Calculated properties

Task: estimate the r²SCAN result for AgGaAl4S8 (space group P-42m).
Answer: K/G 1.98, longitudinal sound velocity 4.99 km/s, speed of sound (transverse waves) 2.74 km/s, average sound velocity 3.06 km/s, Θ_D 326 K and theoretical minimum κ_L 0.75 W/(m K)

Task: estimate the r²SCAN+rVV10 result for CmSCl (space group P2_1/c).
Answer: K/G 2.05, longitudinal sound velocity 3.43 km/s, speed of sound (transverse waves) 1.86 km/s, average sound velocity 2.08 km/s, Θ_D 210 K and theoretical minimum κ_L 0.46 W/(m K)

Q: What does r²SCAN+rVV10 give for Sr5SeS4 (space group C2/m)?
A: The K/G is 1.51, the longitudinal sound velocity is 5.07 km/s, the speed of sound (transverse waves) is 3.01 km/s, the average sound velocity is 3.33 km/s, the Θ_D is 328 K and the theoretical minimum κ_L is 0.67 W/(m K).

Measurements on V2O3 (phase not stated) find a Debye temperature of 610 K (150 to 273 K, calorimetric). Measurements on V2O3 (α-Al2O3 type (trigonal), R-3c) find a longitudinal speed of sound of 7.517 km/s (single crystal, 273 K, Hill average, ultrasonic pulse) and a transverse speed of sound of 4.058 km/s (single crystal, 273 K, Hill average, ultrasonic pulse).
Task: estimate the r²SCAN+U result for divanadium trioxide (space group Iba2).
Answer: K/G 2.46, longitudinal sound velocity 8.29 km/s, speed of sound (transverse waves) 4.26 km/s, average sound velocity 4.77 km/s, Θ_D 650 K and theoretical minimum κ_L 2.0 W/(m K)

In experiments on SrIr2 (cubic Laves phase C15 (MgCu2 type), Fd-3m), the Debye temperature is 214 K (ceramic, calorimetric, specific heat).
Q: What does r²SCAN give for SrIr2 (space group P63/mmc) (remark: metallic, and in good metals electrons carry most of the heat)?
A: The K/G is 2.50, the longitudinal sound velocity is 4.24 km/s, the speed of sound (transverse waves) is 2.17 km/s, the average sound velocity is 2.43 km/s, the Θ_D is 271 K and the theoretical minimum κ_L is 0.67 W/(m K).

As measured, Bi2Te3 (R-3m) has a longitudinal speed of sound of 2.8 km/s (polycrystal, 300 K, resonant ultrasound), a transverse speed of sound of 1.55 km/s (polycrystal, 300 K, resonant ultrasound), a mean speed of sound of 1.778 km/s (continuous-wave resonance) and a Debye temperature of 155 K (calorimetric, near 0 K, from T^3 law).
Q: What does r²SCAN+rVV10 give for dibismuth tritelluride (space group R-3c)?
A: The K/G is 4.27, the longitudinal sound velocity is 2.79 km/s, the speed of sound (transverse waves) is 1.18 km/s, the average sound velocity is 1.33 km/s, the Θ_D is 118 K and the theoretical minimum κ_L is 0.25 W/(m K).

Task: estimate the r²SCAN result for Mo2Co3Ir3 (space group Pm) (remark: metallic, and in good metals electrons carry most of the heat).
Answer: K/G 1.95, longitudinal sound velocity 5.62 km/s, speed of sound (transverse waves) 3.10 km/s, average sound velocity 3.46 km/s, Θ_D 436 K and theoretical minimum κ_L 1.2 W/(m K)

Q: What does r²SCAN+rVV10 give for C16H16CoN2O4 (space group P-1)?
A: The K/G is 2.25, the longitudinal sound velocity is 4.56 km/s, the speed of sound (transverse waves) is 2.41 km/s, the average sound velocity is 2.69 km/s, the Θ_D is 386 K and the theoretical minimum κ_L is 1.2 W/(m K).